- orthorhombic Hg2MgSeTe2 in Immm, orthorhombic: DFT-PBEsol atomic volume 25.5 Å³/atom
- rhombohedral AlIn4AsSb4 in R3m, rhombohedral: DFT-r2SCAN ΔE_f -0.26 eV per atom
- tetragonal CrSrF4 in I4/mcm, tetragonal, in the ferromagnetic phase: LDA+U maximum site-projected spin moment 3.568 μB
- tetragonal CoKC4O4 in I-4, tetragonal: DFT-PBEsol atomic volume 17.2 Å³/atom [measured: CoKC4O4 (C2/c): volume = 17.84 Å³/atom (diffraction)]